Simulation summary

calcium scandate in Fd-3m was studied in MACE-MPA-0+D3(BJ) (machine-learned potential), where its bulk modulus equals 130 GPa.
As measured, C10H16N2O2 (P-1) at ambient pressure has a volume of 8.25 Å³/atom (150 K, diffraction). Within r2SCAN+D3(BJ), C10H16N2O2 in P-1 (at 1 GPa) is found to have a mean atomic volume of 7.5 Å^3/atom.
Within DFT-r2SCAN, In2Ga2PAs3 in Cc (ordering with P1 symmetry, 58% of pairs unlike) is found to have a ΔE relative to the Cmm2 configuration of 5.301 meV per atom.
C4H4Cl2HgN2O in P21/c (at 3 GPa) was studied in r2SCAN+D3(BJ), where its conduction-band effective mass equals 1.62 m0.
Within DFT-PBEsol, NaPtO6I in P312 is found to have a calculated density of 6.120 g/cc, a mean nearest-neighbour distance of 1.992 Å, a lattice constant a of 5.180 Å, a unit-cell parameter c of 5.150 Å and a mean distance d_avg of the 6 nearest atoms from the Na site of 2.419 Å.
In the lab, unstrained NaLiZnS2 (alloy, P-3m1) shows a band gap of 3.41 eV (UV-Vis transmission). NaLiZnS2 in P3m1 (-0.75% equibiaxial strain in (0001)) was studied in WC, where its calculated direct band gap equals 1.778 eV.
Within PBEsol+SOC, Co2NiAl2 in R3m is found to have a density of states within about 0.2 eV of the Fermi energy of 0.996 states/eV per atom, a largest on-site spin moment of 1.050 μB and a largest magnitude of the atomic orbital moment μL of 0.055 μB.
Ga4Al3N3As4 in Imm2 (+3% biaxial strain in the (010) plane) was studied in r2SCAN0, where its calculated direct band gap equals 1.027 eV.
Within OFR2, NbW7 in P4/mmm (at 16 gigapascals) is found to have a mean atomic volume of 15.2 Å^3/atom.
Hf2Co7 in C2/m was studied in DFT-HSE06 (remark: doubtful: it relaxed to a cell whose proportions differ from the given one's by over 8%), where its formation energy per atom equals -0.32 eV/atom.
Within DFT-r2SCAN, MgCdCu2Te4 in I-4m2 is found to have a mean atomic volume of 24.0 Å^3/atom.
Within DFT-PBEsol, CdInSbTe in R3m (remark: doubtful: the gap is so narrow that the bands may be crossed or inverted) is found to have a calculated bandgap of 0.07 eV.
Within DFT-r2SCAN, Sc4Po3Te in Pm-3m is found to have a formation energy per atom of -0.97 eV/atom.
Within bond-order (force field), ordered CdTe0.75Se0.25 in P-43m (-1.6% equibiaxial strain in (001)) is found to have an energy relative to the unstrained structure of 2.914 meV per atom and a ⟨σ∥⟩ (tension positive) of -0.933 GPa.
Within DFT-PBEsol, Y4InGaN2 in P-6m2 is found to have a lowest optical phonon frequency at Γ (imaginary shown as negative) of 53.89 cm^-1.
Within DFT-r2SCAN, SrMgAg5 in I-4m2 ((001) plane strained biaxially by +1%, remaining dimensions unchanged) is found to have a mean nearest-neighbour distance of 2.860 Å, a distance from magnesium to the closest atom in its first coordination shell of 2.743 Å and a maximum first-shell bond length around magnesium of 2.992 Å.
Ca2AgCuS2F2 in P-4m2 (lattice parameters set to Sr2AgCuS2F2 values) was studied in DFT-r2SCAN, where its onset energy of strong light absorption (abs. coeff. 10/μm) equals 3.449 eV, its reflectance (589 nm) equals 18.00 %, its refractive index n (λ = 589 nm) equals 2.461, its 589 nm extinction coefficient equals 0.160, its refractive index n (λ = 193 nm) equals 2.103 and its 193 nm extinction coefficient equals 1.234.
PbOsF6 in R-3m was studied in SCAN+rVV10 (remark: doubtful: the run may have ended in a false, metastable or unconverged electronic or spin state), where its DOS spin polarization near EF equals -100 % and its largest on-site spin moment equals 1.570 μB.
gallium dibromide in P-3m1 was studied in rev-vdW-DF2, where its density of states within about 0.2 eV of the Fermi energy equals 0.808 states/eV per atom, its Fermi velocity averaged over the Fermi surface equals 2.980 10⁵ m/s, its shear modulus (VRH average) equals 7.66 GPa, its E_VRH equals 20.57 GPa, its relative energy vs. the Cm polymorph equals 181.4 meV per atom and its polycrystalline Poisson's ratio ν (Hill average) equals 0.343.
Within DFT-r2SCAN, sodium gallate in P6_3/mmc is found to have a calculated bandgap of 1.67 eV.
Hf2Zr2SSe7 in P3m1 (+1.5% equibiaxial strain in (0001)) was studied in r2SCAN+rVV10, where its mean atomic volume equals 25.6 Å^3/atom.
Measurements on unstrained SiO2 (C2/c) find a volume of 11.39 Å³/atom (diffraction). coesite (silica) in C2/c (-0.8% strain applied along the [001] axis) was studied in BKS (force field), where its mean atomic volume equals 11.5 Å^3/atom.
La4Au3Pb in Pmm2 was studied in PET-OMat-S (machine-learned potential) (remark: without LO-TO splitting), where its maximum zone-center phonon frequency (no LO-TO splitting) equals 127 cm^-1.
2H-zinc selenide was studied in rSCAN (remark: doubtful: it includes the strain energy of another functional's geometry), where its energy relative to the rock-salt phase equals -330.2 meV per atom.
magnesium hexafluorogermanate in P-31c was studied in DFT-r2SCAN, where its conduction-band effective mass equals 0.63 m0.
Ba2CaS3 in P-3m1 was studied in DFT-HSE06, where its mean atomic volume equals 29.4 Å^3/atom.
Within AM05, Zr6ZnBi2 in P-62m is found to have a density of states within about 0.2 eV of the Fermi energy of 0.578 states/eV per atom.
K5HCl4 in R-3m was studied in DFT-PBEsol, where its lowest optical phonon frequency at Γ (imaginary shown as negative) equals 45.09 cm^-1.
Within GFN1-xTB (tight binding), ZrSi5N8 in I-4 is found to have a lowest optical phonon frequency at Γ (imaginary shown as negative) of 108.7 cm^-1.
Ge9Si7 in P3m1 was studied in DFT-r2SCAN, where its mean atomic volume equals 21.5 Å^3/atom.
Within SG4, In3Se2S in P3m1 (remark: doubtful: it includes the strain energy of another functional's geometry) is found to have a formation energy per atom of -0.45 eV/atom.
K2NiF4-type strontium orthotitanate (sheared by +1.5% between the [110] and [001] axes) was studied in DFT-r2SCAN, where its calculated direct band gap equals 2.593 eV.